Ga2SbTe4Cl7 (P21/c): theory against experiment

### Volume
| source | value | notes |
|---|---|---|
| expt. | 30.89 Å³/atom | 123 K, diffraction |
| r2SCAN+rVV10 | 30.84 Å³/atom | calculated |